[DFT (PBE)] SrMgVO4 in I4mm, #107, at a pressure of 10 GPa: volume = 11.4 Å³ per atom
[DFT (PBEsol)] InGaPAs in P-4m2, #115, -1.2% (110) biaxial strain: volume = 23.7 Å³ per atom
[DFT (PBEsol)] ScGaGeSiO7 in P1, -1% biaxial strain in the (001) plane: volume = 11.2 Å³ per atom
[DFT (LDA)] B2 YCu: volume = 19.4 Å³ per atom
[revTPSS] β-Mg3As2 in P-3m1, -1% biaxial strain in the (10-10) plane: volume = 21.0 Å³ per atom [observed: unstrained Mg3As2 (Pn-3m): volume = 22.70 Å³/atom (diffraction)]
[MACE-MPA-0 (machine-learned potential)] Ga3SbS4 in I4/mmm, #139, -3% (001) biaxial strain: volume = 20.1 Å³ per atom
[vdW-DF2] TiNiCu in I4mm, #107, uniaxial strain ε = +1% along [110]: volume = 13.9 Å³ per atom
[PET-MAD-S 1.6+D3(BJ) (machine-learned potential)] Sb2Se2Te in R-3m, #166, -1% (0001) biaxial strain: volume = 28.5 Å³ per atom [observed: unstrained Sb2Se2Te (R3m): volume = 28.79 Å³/atom (diffraction)]